First-principles data

Mg<sub>3</sub>ZnO<sub>4</sub> in Cmmm, no. 65 ((001) biaxial strain, ε = -1%) was studied in evGW@r²SCAN, where its calculated band gap equals 7.10 eV. Within hybrid DFT (HSE06), zinc sulfide (ZnS) in R3m, no. 160 ((0001)-plane biaxial strain: +4.5%, cell clamped out of plane) is found to have a calculated band gap of 2.81 eV. As measured, unstrained ZnS (zinc blende, F-43m) has a band gap of 3.7 eV. Sr2CuO3 in Immm (-2% uniaxial strain along [001]) was studied in HISS, where its calculated band gap equals 0.00 eV. Experimentally, unstrained Sr2CuO3 (single-chain cuprate, Immm) has a band gap of 1.5 eV. Within rVV10, bismuth bromide (BiBr<sub>3</sub>) in C2/m, no. 12 is found to have a calculated band gap of 2.44 eV. Within r²SCANh+SOC, Cd3Hg2STe4 in R3m is found to have a calculated band gap of 0.41 eV. Ag<sub>4</sub>S<sub>3</sub> in I4<sub>1</sub>/amd, no. 141 was studied in DFT (LDA), where its calculated band gap equals 0.00 eV. TlSrFCl<sub>2</sub> in P2<sub>1</sub>/m, no. 11 (cell parameters taken from TlCdFCl<sub>2</sub>) was studied in hybrid DFT (HSE06), where its calculated band gap equals 5.17 eV. Pt<sub>4</sub>TeS<sub>3</sub> in Pm, no. 6 was studied in r²SCAN+rVV10, where its calculated band gap equals 0.00 eV. Within r²SCAN+rVV10, AuCrS2 in R-3m is found to have a calculated band gap of 1.20 eV. Ag<sub>2</sub>SbAlSe<sub>4</sub> in I-4, no. 82 was studied in hybrid DFT (HSE06), where its calculated band gap equals 1.54 eV. Within DSH, Al<sub>4</sub>As<sub>3</sub>Sb in Pmm2, no. 25 (external pressure of 3 GPa) is found to have a calculated band gap of 1.46 eV. Within PBEsol+SOC, Au2CdCe in Fm-3m is found to have a calculated band gap of 0.00 eV.